Ga2TeSe (R3m), +1.5% uniaxial strain along [1-100] / PBE0@PBE (remark: doubtful: the step to a band edge, which was taken from another method's bands, may not hold here) / calculated band gap 0.92 eV; vs experiment: GaTe0.5Se0.5 (alloy, monoclinic, C2/m): band gap = 1.8 eV (nanostructure, photoluminescence)
In2SeS (#187) / r2SCAN+D3(BJ) / mean electron effective mass 0.14 m_e